Simulation summary

According to GGA-PBEsol, cinnabar-type mercury selenide in P3121 (biaxially strained by +4.5% in the (10-10) plane) (remark: doubtful) has a mean electronic relative permittivity of 12.17 and a long-wavelength refractive index (mean over directions) of 3.489. In the lab, unstrained HgSe (F-43m) shows an electronic permittivity of 12.2 and a refractive index of 3.46 (at 589 nm).

According to PBE+D3(BJ), calcium fluoride (CaF2) in Pmc21 has a mean electronic relative permittivity of 2.273 and a long-wavelength refractive index (mean over directions) of 1.508. When CaF2 (Fm-3m) is measured, the electronic permittivity is 2.05. When CaF2 (fluorite, Fm-3m) is measured, the refractive index is 1.43 (at 1000 nm).

According to GGA-PBEsol, zinc-blende aluminum arsenide has a mean electronic relative permittivity of 9.787, a long-wavelength refractive index (mean over directions) of 3.128 and a birefringence (extraordinary less ordinary index) of 0.000. As measured, it has an electronic permittivity of 8.16 (300 K) and a refractive index of 3.2 (sphalerite, at 540 nm).

According to GGA-PBEsol, ordered Ga0.4Al0.6As in R3m (remark: doubtful) has a mean electronic relative permittivity of 11.13 and a long-wavelength refractive index (mean over directions) of 3.337.

According to GGA-PBE, rutile GeO2 in P42/mnm (remark: doubtful) has a mean electronic relative permittivity of 4.565 and a long-wavelength refractive index (mean over directions) of 2.136. In experiments on it, the electronic permittivity is 4.1 (in the basal plane) and the refractive index is 2.05 (tetragonal, rutile).

According to GGA-PBEsol, YSc2InN4 in I-4m2 (+0.75% biaxial strain in the (001) plane) (remark: doubtful) has a mean electronic relative permittivity of 10.51 and a long-wavelength refractive index (mean over directions) of 3.243.

According to PBE+D3(BJ), ordered MoS1.25Se0.75 in P3m1 (biaxially strained by -1% in the (0001) plane) (remark: doubtful) has a mean electronic relative permittivity of 13.49 and a long-wavelength refractive index (mean over directions) of 3.673.

According to GGA-PBE, silver antimony sulfide (AgSbS2) in R3m (remark: doubtful) has a mean electronic relative permittivity of 13.36 and a long-wavelength refractive index (mean over directions) of 3.655.